With PET-OMat-S (machine-learned potential), we obtain for tetragonal Mg3Y4Ag in P4/mmm (-0.5% (110) biaxial strain) a mean atomic volume of 26.3 A^3/atom.

With PBEsol, we obtain for wurtz-stannite AgCd2GaS4 (-1.5% (001) biaxial strain) a mean atomic volume of 22.5 A^3/atom. In experiments on unstrained AgCd2GaS4 (Pmn21), the volume is 23.30 Å³/atom (293 K, diffraction).

With r2SCAN, we obtain for FeRu2Rh in I-4m2 (remark: not the ground state) a mean atomic volume of 13.3 A^3/atom.

With HSE06, we obtain for trigonal Ag4Cu5Al3 in P3m1 a mean atomic volume of 14.6 A^3/atom.

Calculations on Ag4NpO5 in I4/m with SevenNet-0 (machine-learned potential) yield a mean atomic volume of 15.4 A^3/atom.

With EAM (force field), we obtain for Ti3Cu4 in I4/mmm (-1.6% uniaxial strain along [001]) a mean atomic volume of 14.4 A^3/atom. Measurements on unstrained Ti3Cu4 (I4/mmm) find a volume of 13.86 Å³/atom (diffraction).

Calculations on Si2CGe in Cmm2 (+3% uniaxial strain along [001]) with PBEsol yield a mean atomic volume of 15.2 A^3/atom.

Calculations on tetragonal MnPt3 in P4/mmm with OFR2 (remark: not the ground state) yield a mean atomic volume of 14.7 A^3/atom. In experiments on MnPt3 (Pm-3m), the volume is 14.83 Å³/atom (diffraction).

With PET-OMAD-S+D3(BJ) (machine-learned potential), we obtain for orthorhombic CO2 in Pbcn a mean atomic volume of 15.0 A^3/atom. Experimentally, CO2 (Pa-3) has a volume of 14.82 Å³/atom (150 K, diffraction).

With HISS, we obtain for trigonal Nb3TiC2Sn2 in P3m1 a mean atomic volume of 15.3 A^3/atom.

With rev-vdW-DF2, we obtain for trigonal TiPtS3Te in P3m1 a mean atomic volume of 20.7 A^3/atom.

Calculations on La2NiAs in Pnma with HSE06 yield a mean atomic volume of 24.8 A^3/atom.